First-principles data

SiNCl (Pca2$_{1}$) by r²SCAN → ε$_{∞}$ (r2SCAN) 2.93
β-K$_{2}$Hg$_{3}$Ge$_{2}$S$_{8}$ by r²SCAN → ε$_{∞}$ (r2SCAN) 5.10
Sr$_{5}$Ta$_{4}$O$_{15}$ (P$\bar{3}$c1) by r²SCAN → ε$_{∞}$ (r2SCAN) 4.20
HfSi$_{2}$O$_{6}$ (P4$_{2}$/mnm) by r²SCAN → ε$_{∞}$ (r2SCAN) 3.78
Sr$_{2}$La$_{2}$O$_{5}$ (Cmce) by r²SCAN → ε$_{∞}$ (r2SCAN) 4.24
AlGeTe$_{3}$ (P$\bar{3}$1m) by r²SCAN → ε$_{∞}$ (r2SCAN) 10.48
YMoB4 (Pbam) by r²SCAN → ε$_{∞}$ (r2SCAN) 30.06
InGa$_{2}$Te$_{3}$ (C2/m) by r²SCAN → ε$_{∞}$ (r2SCAN) 12.34
In$_{4}$AsP$_{3}$ (Amm2) by r²SCAN → ε$_{∞}$ (r2SCAN) 10.41
DyNbO$_{4}$ (dysprosium niobate) (I4$_{1}$/amd) by r²SCAN → ε$_{∞}$ (r2SCAN) 3.79
wurtzite aluminum antimonide by r²SCAN → ε$_{∞}$ (r2SCAN) 10.00; vs experimental value: AlSb (zincblende, F-43m): electronic permittivity 9.88 (300 K)
CsNaZnTe2 (C2/c) by r²SCAN → ε$_{∞}$ (r2SCAN) 4.83
BaAg$_{2}$SiS$_{4}$ (I222) by r²SCAN → ε$_{∞}$ (r2SCAN) 5.62
ZnBe2Te3 (Cc) by r²SCAN → ε$_{∞}$ (r2SCAN) 7.23
P$_{4}$Se$_{5}$ (P2$_{1}$) by r²SCAN → ε$_{∞}$ (r2SCAN) 6.31
K2PaF7 (C2/c) by r²SCAN → ε$_{∞}$ (r2SCAN) 2.40
MgZn7Se8 (F-43m) by r²SCAN → ε$_{∞}$ (r2SCAN) 6.11
KBO$_{2}$ (potassium metaborate) (R$\bar{3}$c) by r²SCAN → ε$_{∞}$ (r2SCAN) 2.36
Sr$_{2}$AuSb (Fm$\bar{3}$m) by r²SCAN → ε$_{∞}$ (r2SCAN) 18.07
MgHg$_{2}$Se$_{3}$ (Imm2) by r²SCAN → ε$_{∞}$ (r2SCAN) 8.19
Pb$_{2}$OSe (C2/c) by r²SCAN → ε$_{∞}$ (r2SCAN) 10.43
YAlO3 (Pnma) by r²SCAN → ε$_{∞}$ (r2SCAN) 3.85; vs experimental value: electronic permittivity 3.677 (orthorhombic distorted perovskite (Pbnm), single crystal, along a, 300 K, spectroscopic ellipsometry)
CsTlCaO$_{3}$ (Cmcm) by r²SCAN → ε$_{∞}$ (r2SCAN) 4.01
Bi$_{12}$TiO$_{20}$ (I23) by r²SCAN → ε$_{∞}$ (r2SCAN) 5.80
K2PdTe2 (Immm) by r²SCAN → ε$_{∞}$ (r2SCAN) 6.98
Ba$_{3}$Lu$_{2}$O$_{6}$ (Cmce) by r²SCAN → ε$_{∞}$ (r2SCAN) 3.92
ZnTiNb$_{2}$O$_{8}$ (C2/c) by r²SCAN → ε$_{∞}$ (r2SCAN) 5.64
Bi2O2S (I4/mmm) by r²SCAN → ε$_{∞}$ (r2SCAN) 9.75
Y2Hf2O5Se2 (I4/mmm) by r²SCAN → ε$_{∞}$ (r2SCAN) 5.24
Ca$_{2}$Ti$_{3}$O$_{8}$ (C2/m) by r²SCAN → ε$_{∞}$ (r2SCAN) 4.46
baddeleyite-type NbON (P21/c) by r²SCAN → ε$_{∞}$ (r2SCAN) 9.40
CaF2 (Fm-3m) by r²SCAN → ε$_{∞}$ (r2SCAN) 2.19; vs experimental value: electronic permittivity 2.05